Calculated properties

- ordered Ga0.5Al0.5Sb in R3m, C substituting for Sb, at (0, 0, 0.12), Wyckoff 3a: r2SCAN+rVV10 with HSE06 band edges trap level Et − Ev (0/-) 0.03 eV, trap depth Ec − Et (0/-) 1.02 eV
- ordered PbZr0.5Ti0.5O3 in R3m, interstitial Ru, at the allowed chemical potentials that minimize its formation energy: r2SCAN with HSE06 band edges (remark: further charges may be stable) formation energy at the VBM for charge state +4 -4.13 eV, formation energy at the VBM for charge state +3 -2.56 eV, formation energy at the VBM for charge state 0 3.36 eV
- Ge3V5 (0001) in P63/mcm, a half-occupied layer of V termination above V3Ge3: r2SCAN meta-GGA mean in-plane tensile surface stress 2.0 N/m
- AgLaOS in P4/nmm, Er substituting for La, at the allowed chemical potentials that minimize its formation energy: r2SCAN with HSE06 band edges (remark: The perfect crystal gains by a distortion that a defect or a carrier set off in another calculation, so it is probably unstable at 0 K, and these numbers are for the undistorted form) energy of defect formation with the Fermi level at the gap centre 0.56 eV
- Mg3NiO4 (100) in Pm-3m, Mg2O2 termination above MgNiO2, from the bulk band edges: HSE06 hybrid DFT ionisation energy 5.65 eV
- monoclinic HfO2 in P21/c, C on O's site next to Ta on Hf's site: HSE06 hybrid DFT (remark: the host may rearrange around C_O–Ta_Hf(+5); C_O–Ta_Hf(+5) may not be converged) metastable trap level Et − Ev (6+/5+) 1.02 eV, metastable trap depth Ec − Et (6+/5+) 4.66 eV
- AgZn2InTe4 in I-42m, Te vacancy: DD-RSH-CAM trap level Et − Ev (2+/0) 0.44 eV, trap depth Ec − Et (2+/0) 1.45 eV, trap level Et − Ev (0/2-) 1.63 eV, trap depth Ec − Et (0/2-) 0.26 eV
- CaO3Si-walstromite: r2SCAN meta-GGA cell volume per atom 12.5 Å³ per atom [measured: volume = 13.23 Å³/atom (diffraction)]
- Nb4O15Sr5 (01-11) in P-3c1, SrO2 (out of SrO3) termination above SrO, O (out of SrO3) and O, from the bulk band edges: HSE06 hybrid DFT ionisation energy 6.06 eV
- BaTa2O6 in Pbam, (100) surface, ending in O over O and O, from the bulk band edges: r2SCAN meta-GGA ionisation energy 6.40 eV
- B-V2O5 in C2/c, (100) surface, ending in O over V: r2SCAN meta-GGA mean in-plane tensile surface stress -3.0 N/m
- AlBa3O (100) in Pm-3m, a half-occupied layer of Ba2O termination above BaAl: r2SCAN+rVV10 electron work function 2.07 eV
- CoMnO12V4 (011) in P1, 4 O termination above 2 V and 2 O, from the bulk band edges: HSE06 hybrid DFT E_vac − E_CBM 5.77 eV
- GeNi2Ti in Fm-3m, neutral Ge-site vacancy, germanium chemical potential at its upper limit: r2SCAN meta-GGA (remark: ends as Ni on Ge's site beside a vacancy of Ni) formation enthalpy 0.80 eV
- B4BaBi2O10 in P21/c, Sn substituting for Bi, site 4e, (x, y, z) = (0.27, 0.65, 0.63), μ limit with the lowest defect E_form: r2SCAN with HSE06 band edges formation energy at the VBM for charge state +1 -0.63 eV, formation energy at the VBM for charge state 0 1.51 eV, formation energy at the VBM for charge state -1 3.89 eV
- C14H14N8NiO2 in P21/c: r2SCAN+rVV10 layer thickness between outermost atomic planes 10.95 Å, basal spacing of the crystal 11.54 Å, shortest distance between atoms in adjacent layers 2.32 Å